First-principles data

Calculations on Ba₃Cu₂O₆ [I4/mmm] with MACE-MPA-0 (machine-learned potential) yield a frequency of the lowest Γ-point optical mode (negative values denote imaginary frequencies) of 63.74 1/cm.
Calculations on MnCu₂Ga(110) surface [Fm3̄m] (4.1 Å film) with PBEsol yield an average nearest-neighbour interatomic distance of 2.521 Å, a distance between the top and bottom atomic planes of the slab of 2.285 Å and a minimum distance between any two atoms of 2.511 Å.
Calculations on Y₃BiMo₄N₁₂ [C2] with r²SCAN yield a volume of 15.1 A^3/atom.
Calculations on BiSb₃S₂Se₄ [Pm] with HSE06+D3(BJ) yield an E_form of -0.33 eV per atom.
With PBEsol, we obtain for the point defect Si(B) in silver metaborate [C2/m] (1 in 8) a substitution energy E_sub of 1.20 eV.
With PET-OMat-S (machine-learned potential), we obtain for Ba3Mg2In7 [R-3m] (remark: without LO-TO splitting) an ω_max(Γ) of 231 1/cm.
With r²SCAN, we obtain for the point defect V(Sr)⁰ (5-fold site) in Sr₅Ga₅Bi [P6̄m2] (33-atom cell, from the pure elements) a formation energy E_f of 1.47 eV.
Calculations on Ag₅In₂Sn [Pmmm] with PET-OMAD-S (machine-learned potential) yield an E_form of -0.02 eV per atom.
Calculations on the point defect V(Ag)⁰ in BaPd₂Ag₄ [I4/mmm] (28-atom cell) with HSE06 yield a D(E) averaged from about 0.4 eV below to about 0.4 eV above E_F of 0.247 states/eV per atom.
With PBEsol, we obtain for the point defect V(H)⁰ (site 2 of 2) in Cs₂PtH₄ [P4₂/mnm] (28-atom cell) a total spin magnetic moment of the cell of 1.001 μB and a largest on-site spin moment of 0.279 μB.
Calculations on In5NP3As [Cm] with r²SCAN yield a minimum distance between any two atoms of 2.187 Å.
Calculations on the point defect Co(Bi) in trirutile MgBi₂O₆ (1 in 8) with PBEsol yield a total spin magnetic moment of the cell of 2.074 μB and a largest on-site spin moment of 1.072 μB.
Calculations on SrB₂C₂(100) surface [P4/mbm] (10.8 Å film) with HSEsol+SOC yield an electron affinity χ of 3.68 eV.
Calculations on Sr₂Zn₆Ga₃(101̄0) surface [P6̄2m] (20.0 Å film) with r²SCAN yield a workfunction of 3.22 eV.
Calculations on P substituting for Se in WMoS3Se [P-3m1] (1 in 6) with rVV10 yield a substitution energy E_sub of 1.07 eV.
Calculations on Ti₅Mn₄Cu [P4/mmm] with PBEsol yield a single-crystal elastic constant C13 of 121.7 GPa, a single-crystal elastic constant C33 of 254.9 GPa, a single-crystal elastic constant C44 of 29.44 GPa, a largest on-site spin moment of 0.776 μB, a Poisson's ratio ν_H in the Hill approximation of 0.371 and a longitudinal wave speed c_L in a polycrystal of 6.012 km/s.
Calculations on LaCu₂GaGe(100) surface [P4/nmm] (6.3 Å film) with PBEsol yield a workfunction of 3.72 eV.
Calculations on the point defect V(Cd)⁰ (site 1 of 3) in ordered CdS₀.₆Se₀.₄ [C2] (30-atom cell, from the pure elements) with WC (remark: doubtful: it includes the strain energy of another functional's geometry) yield a formation energy E_f of 3.68 eV.
Calculations on Pb substituting for Tl (site 1 of 2) in KNaTl2Br4 [P2/m] (1 in 8) with PET-OMat-S (machine-learned potential) yield a substitution energy E_sub of 1.15 eV.
As measured, undoped AgInO2 (3-layer polytype, R-3m) has a band gap of 2.1 eV (powder, diffuse reflectance). Calculations on the point defect Fe(In) in delafossite silver indium oxide [R3̄m] (14.3% Fe) with HSE06 (remark: doubtful) yield a theoretical largest E_g near the Fermi energy of 1.707 eV.
With PBEsol, we obtain for Ba4Rh2AuZn [P-6m2] a volume of 35.9 A^3/atom.
With r2SCAN+D3(BJ), we obtain for the point defect V(In)⁰ (site 2 of 4) in In₄Ga₂Se₅S [P3m1] (36-atom cell) a mean radial shift ⟨Δr⟩ of the defect's first neighbours (negative if inward) of -0.428 Å and a maximum host-atom displacement Δr_max of 1.758 Å.
With PET-OMat-S (machine-learned potential), we obtain for the point defect Sn(P) (site 3 of 5) in In₆Al₂P₅As₃ [P1] (1 in 10) a substitution energy E_sub of 1.48 eV.
With PBEsol, we obtain for Fe₂Hf₃Si₄(010) surface [C2/m] (7.8 Å film) a D(E) averaged from about 0.2 eV below to about 0.2 eV above E_F of 0.687 states/eV per atom, a degree of spin polarisation around E_F of -18.54 % and a largest on-site spin moment of 1.774 μB.
With HSE06, we obtain for the point defect Agᵢ⁰ in AgCu₂BiF₈ [I422] (24-atom cell) a theoretical E_LUMO − E_HOMO of 0.000 eV, a total spin magnetic moment of the cell of 3 μB and a largest on-site spin moment of 0.658 μB.
Calculations on Mn₂Fe₂PdNi₃(110) surface [P4/mmm] (7.5 Å film) with PBEsol yield a workfunction of 4.59 eV.
With vdW-DF-cx, we obtain for a slab cut parallel to the (010) plane of SrLa₅Ag₆ (about 8 Å thick ({110} on the underlying cubic axes), with Au for the outermost Ag) a D(E) averaged from about 0.2 eV below to about 0.2 eV above E_F of 0.980 states/eV per atom.
Calculations on InCu₃O₂ [Ibam] with LDA yield a D(E) averaged from about 0.4 eV below to about 0.4 eV above E_F of 0.139 states/eV per atom.
Calculations on the point defect Vac(Zr)⁰ in Hf₃Zr₃VBi₂ [P31m] (27-atom cell) with HSEsol (remark: doubtful: the average over energy may be far from the value at the Fermi level itself, and can even change the other way) yield a D(E) averaged from about 0.4 eV below to about 0.4 eV above E_F of 0.553 states/eV per atom.
Calculations on the point defect Se(P) in BaIrP [P2₁3] (1 in 8) with PET-OMat-S (machine-learned potential) yield a substitution energy E_sub of 0.32 eV.
With PBEsol, we obtain for a neutral N vacancy (2-fold site) in HPN2 [P212121] (32-atom cell, from the pure elements) a formation energy E_f of 3.18 eV.
With HSE06, we obtain for Mg₂Cd₃Se₂Te₃ [I4̄m2] a length of lattice vector a of 4.500 Å, a lattice constant c of 31.66 Å, a theoretical density of 4.799 g/cm^3, an average nearest-neighbour interatomic distance of 2.734 Å and a minimum distance between any two atoms of 2.682 Å.